PET-OMAD-S (machine-learned potential) run on monoclinic Cd₄SeTe₃ (#6), (001)-plane biaxial strain: -1% finished: mean atomic volume = 32 Å^3/atom
vdW-DF3-opt1 run on rhombohedral Ag₂SnBr₆ (#148), pressure: 4 GPa finished: mean atomic volume = 24 Å^3/atom
PBEsol run on tetragonal Mg₂PtZn (#123) finished: mean atomic volume = 16 Å^3/atom
PBEsol run on cubic Ca₃SiO₅ (#215) finished: mean atomic volume = 14 Å^3/atom [measured: Ca3SiO5 (Cm): volume 13.36 Å³/atom (diffraction)]
SevenNet-l3i5 (machine-learned potential) run on Sr2CN2F2 (P-3m1), +0.5% uniaxial strain along [1-100] finished: mean atomic volume = 17 Å^3/atom
r2SCAN run on orthorhombic Hf₂CrN₃ (#71), (001)-plane biaxial strain: -0.75% finished: mean atomic volume = 11 Å^3/atom
r2SCAN run on orthorhombic Ca₂ZrO₄ (#55) finished: mean atomic volume = 13 Å^3/atom
PET-OMAD-S (machine-learned potential) run on tetragonal CaBe₂N₂ (#140) finished: mean atomic volume = 10 Å^3/atom [measured: volume 10.64 Å³/atom (diffraction)]
HSE12s run on monoclinic Mg₄Pt₃AuGa₂ (#5), (001)-plane biaxial strain: +3% finished: mean atomic volume = 18 Å^3/atom
MACE-MPA-0 (machine-learned potential) run on YAgO2 (P2/m) finished: mean atomic volume = 16 Å^3/atom
LDA run on MgGa2S3Se (P1) finished: mean atomic volume = 22 Å^3/atom
PBEsol run on cubic LiScC (#216), -2% [111] uniaxial strain finished: mean atomic volume = 12 Å^3/atom